Simulation summary

[r2SCAN+rVV10] triclinic C24H42As2Cl2Pt [P-1]: shear modulus μ = 4.5 GPa, Young's modulus E = 11.8 GPa, Poisson's ratio = 0.33, density = 1.88 g/cm3, bulk modulus = 11.1 GPa, Ranganathan–Ostoja-Starzewski anisotropy index = 1.5
[r2SCAN+rVV10] tetragonal Ba8AgAs5 [I-4]: shear modulus μ = 18.9 GPa, Young's modulus E = 47.2 GPa, Poisson's ratio = 0.25, density = 5.32 g/cm3, bulk modulus = 31.4 GPa, Ranganathan–Ostoja-Starzewski anisotropy index = 0.40
[r2SCAN+rVV10] rhombohedral hafnium disulphide [R-3m]: shear modulus μ = 21.2 GPa, Young's modulus E = 53.6 GPa, Poisson's ratio = 0.26, density = 5.87 g/cm3, bulk modulus = 27.8 GPa, Ranganathan–Ostoja-Starzewski anisotropy index = 13; vs measured: HfS2 (P-3m1): bulk modulus = 31.9 GPa; HfS2 (hexagonal, P-3m1): density = 6 g/cm³
[r2SCAN+rVV10] C8H18N2O4 [P-1]: shear modulus μ = 8.4 GPa, Young's modulus E = 21.6 GPa, Poisson's ratio = 0.29, density = 1.40 g/cm3, bulk modulus = 16.8 GPa, Ranganathan–Ostoja-Starzewski anisotropy index = 0.73
[r2SCAN] monoclinic CaYRu2Si4 [Pm]: shear modulus μ = 59.8 GPa, Young's modulus E = 155 GPa, Poisson's ratio = 0.30, density = 5.16 g/cm3, bulk modulus = 127 GPa, Ranganathan–Ostoja-Starzewski anisotropy index = 0.61
[r2SCAN+rVV10] triclinic BaCu2Sb2Se6 [P-1]: shear modulus μ = 10.9 GPa, Young's modulus E = 26.8 GPa, Poisson's ratio = 0.23, density = 4.93 g/cm3, bulk modulus = 13.3 GPa, Ranganathan–Ostoja-Starzewski anisotropy index = 3.7
[r2SCAN] Sc4Ir7P6 [Im-3m]: shear modulus μ = 71.7 GPa, Young's modulus E = 193 GPa, Poisson's ratio = 0.34, density = 11.3 g/cm3, bulk modulus = 206 GPa, Ranganathan–Ostoja-Starzewski anisotropy index = 0.41
[r2SCAN] tetragonal Y5Rh4Ga [P4/mmm]: shear modulus μ = 35.4 GPa, Young's modulus E = 95.2 GPa, Poisson's ratio = 0.35, density = 7.49 g/cm3, bulk modulus = 103 GPa, Ranganathan–Ostoja-Starzewski anisotropy index = 0.10
[r2SCAN] BaMg4Au2 [P42/mnm]: shear modulus μ = 22.6 GPa, Young's modulus E = 58.9 GPa, Poisson's ratio = 0.30, density = 6.23 g/cm3, bulk modulus = 50.0 GPa, Ranganathan–Ostoja-Starzewski anisotropy index = 0.68
[r2SCAN] TiCoBi [F-43m]: shear modulus μ = 62.2 GPa, Young's modulus E = 162 GPa, Poisson's ratio = 0.30, density = 9.77 g/cm3, bulk modulus = 136 GPa, Ranganathan–Ostoja-Starzewski anisotropy index = 0.33
[r2SCAN] hexagonal Ba2Sr3In5Sn [P-6m2]: shear modulus μ = 17.0 GPa, Young's modulus E = 43.4 GPa, Poisson's ratio = 0.28, density = 5.44 g/cm3, bulk modulus = 32.3 GPa, Ranganathan–Ostoja-Starzewski anisotropy index = 0.20
[r2SCAN] orthorhombic Ta3MnB7 [Cmcm]: shear modulus μ = 223 GPa, Young's modulus E = 541 GPa, Poisson's ratio = 0.21, density = 11.3 g/cm3, bulk modulus = 313 GPa, Ranganathan–Ostoja-Starzewski anisotropy index = 0.01
[r2SCAN] hexagonal Ti3Ru2Sn3 [P-62m]: shear modulus μ = 66.6 GPa, Young's modulus E = 173 GPa, Poisson's ratio = 0.30, density = 8.22 g/cm3, bulk modulus = 142 GPa, Ranganathan–Ostoja-Starzewski anisotropy index = 0.11
[r2SCAN] monoclinic Zn2VIO7 [Pc]: shear modulus μ = 32.5 GPa, Young's modulus E = 85.6 GPa, Poisson's ratio = 0.32, density = 4.90 g/cm3, bulk modulus = 77.0 GPa, Ranganathan–Ostoja-Starzewski anisotropy index = 0.34
[r2SCAN] Sc3Rh2Ge4 [C2/m]: shear modulus μ = 55.5 GPa, Young's modulus E = 144 GPa, Poisson's ratio = 0.30, density = 6.65 g/cm3, bulk modulus = 114 GPa, Ranganathan–Ostoja-Starzewski anisotropy index = 0.71
[r2SCAN+rVV10] trigonal ZrTeSe [P3m1]: shear modulus μ = 21.0 GPa, Young's modulus E = 51.2 GPa, Poisson's ratio = 0.22, density = 5.81 g/cm3, bulk modulus = 27.0 GPa, Ranganathan–Ostoja-Starzewski anisotropy index = 2.0
[r2SCAN+rVV10] TiTaS4 [C2/m]: shear modulus μ = 33.5 GPa, Young's modulus E = 80.8 GPa, Poisson's ratio = 0.21, density = 5.10 g/cm3, bulk modulus = 35.8 GPa, Ranganathan–Ostoja-Starzewski anisotropy index = 4.4
[r2SCAN+rVV10] hexagonal RbMo3Te3 [P6_3/m]: shear modulus μ = 20.9 GPa, Young's modulus E = 51.9 GPa, Poisson's ratio = 0.24, density = 6.51 g/cm3, bulk modulus = 27.6 GPa, Ranganathan–Ostoja-Starzewski anisotropy index = 2.8
[r2SCAN] pseudowollastonite-type strontium metagermanate: shear modulus μ = 38.2 GPa, Young's modulus E = 97.2 GPa, Poisson's ratio = 0.27, density = 4.33 g/cm3, bulk modulus = 68.5 GPa, Ranganathan–Ostoja-Starzewski anisotropy index = 0.58; vs measured: SrGeO3 (Pm-3m): bulk modulus = 194 GPa (powder X-ray diffraction in a diamond anvil cell); SrGeO3 (triclinic, P-1): density = 4.47 g/cm³ (direct density measurement)
[r2SCAN] YFePt6 [P4/mmm]: shear modulus μ = 79.3 GPa, Young's modulus E = 211 GPa, Poisson's ratio = 0.33, density = 17.1 g/cm3, bulk modulus = 211 GPa, Ranganathan–Ostoja-Starzewski anisotropy index = 0.49
[r2SCAN] hexagonal Nb4SiC3 [P6_3/mmc]: shear modulus μ = 136 GPa, Young's modulus E = 345 GPa, Poisson's ratio = 0.27, density = 7.19 g/cm3, bulk modulus = 252 GPa, Ranganathan–Ostoja-Starzewski anisotropy index = 0.62
[r2SCAN] tetragonal ScPdIn2 [I4/mmm]: shear modulus μ = 28.3 GPa, Young's modulus E = 76.3 GPa, Poisson's ratio = 0.35, density = 7.83 g/cm3, bulk modulus = 83.8 GPa, Ranganathan–Ostoja-Starzewski anisotropy index = 1.1
[r2SCAN+rVV10] orthorhombic La2SiP [Cmcm]: shear modulus μ = 40.9 GPa, Young's modulus E = 103 GPa, Poisson's ratio = 0.26, density = 5.16 g/cm3, bulk modulus = 71.9 GPa, Ranganathan–Ostoja-Starzewski anisotropy index = 0.86
[r2SCAN+rVV10] triclinic C14H10N6 [P-1]: shear modulus μ = 5.3 GPa, Young's modulus E = 14.0 GPa, Poisson's ratio = 0.33, density = 1.49 g/cm3, bulk modulus = 13.1 GPa, Ranganathan–Ostoja-Starzewski anisotropy index = 2.2